DFT results

Experimentally, unstrained SiO2 (P3221) has a volume of 12.58 Å³/atom (298 K, diffraction). SCAN+rVV10 predicts that α-quartz SiO2 in P3221 (+2% biaxial strain in the (0001) plane) has a cell volume per atom of 12.7 Å³ per atom.
r2SCAN meta-GGA predicts that V₂MoO₈ in Cmm2, orthorhombic (-2.25% [010] uniaxial strain, lateral dimensions fixed) has an energy relative to the unstrained structure of 6.309 meV atom⁻¹ and a uniaxial stress σ (positive in tension) of -6.817 GPa.
HSE06 hybrid DFT gives Sr₂MgZn in P4/mmm, tetragonal a D(E) averaged from about 0.2 eV below to about 0.2 eV above EF of 0.680 states/eV per atom, an average Fermi velocity of 4.298 10⁵ m/s, an arithmetic mean of the Voigt and Reuss shear moduli of 13.64 GPa, a VRH-averaged elastic modulus E of 33.68 GPa, a C11 of 37.91 GPa and a C12 of 10.73 GPa.
HSE06+D3(BJ) predicts that NbSnS₂Se₂ in P3̄m1, trigonal (ε_biax = -2.4% in the (0001) plane) (remark: without LO-TO splitting) has a highest-frequency Γ mode without LO–TO splitting of 401 cm^-1.
B3LYP predicts that CaMnS₂O₈ in C2/m, monoclinic has a calculated bandgap energy of 5.72 eV.
PET-OMat-S (machine-learned potential) gives Co₂ZnSn in Fm3̄m, cubic an arithmetic mean of the Voigt and Reuss shear moduli of 47.23 GPa, a VRH-averaged elastic modulus E of 127.8 GPa, a C11 of 169.9 GPa, a C12 of 132.4 GPa, a C44 of 86.07 GPa and a νH of 0.353.
In the lab, unstrained NbAs (I41md) shows a band gap of 0 eV (metallic, no gap). HSE06 hybrid DFT predicts that NbAs (niobium monoarsenide) in P4/nmm, tetragonal (lattice parameters set to HfAs values) has a calculated bandgap energy of 0.00 eV.
r2SCAN meta-GGA predicts that Mg2Mn3O8 in P63mc (remark: doubtful: the cells may differ in a second way, such as a distortion that only some of them made, so their differences needn't come from the stated change; without LO-TO splitting) has a highest-frequency Γ mode without LO–TO splitting of 736 cm^-1.
WC predicts that Ti2CoH2 in I4/mmm has a D(E) averaged from about 0.2 eV below to about 0.2 eV above EF of 0.639 states/eV per atom, a spin polarization around the Fermi energy of 38.73 % and a largest atomic spin magnetic moment of 0.882 μ_B.
HSE06 hybrid DFT gives Cs₂LiTlCl₆ in Fm3̄m, cubic ((001) plane strained biaxially by +1.5%, remaining dimensions unchanged) a calculated minimum vertical band gap of 2.812 eV.
AM05 gives Mg₂SiTe₂Se₂ in Fmm2, orthorhombic (remark: doubtful: it includes the strain energy of another functional's geometry) a formation energy from the elements of -0.65 eV/atom.
r2SCAN meta-GGA predicts that TiFeCuIn in F4̄3m, cubic (remark: not the ground state; doubtful) has a formation energy from the elements of -0.08 eV/atom.
HISS gives BiNbO₄ (bismuth orthoniobate) in Cmc2₁, orthorhombic a lowest zone-centre optic mode frequency (negative when imaginary) of -110.6 cm^-1.
DFT-LDA gives MgSnS₃ in R3̄, rhombohedral a CBM effective mass of 0.15 m0.
r2SCAN meta-GGA gives Sn₃PO₄F₃ in P1, triclinic (lattice parameters set to Ge₃PO₄F₃ values) an ε(0) of 16.6.
PBEsol+SOC predicts that Gd₂Si₂O₇ (gadolinium disilicate) in C2/m, monoclinic (at 5 GPa) has a total magnetic moment per atom of 1.26 μ_B/atom.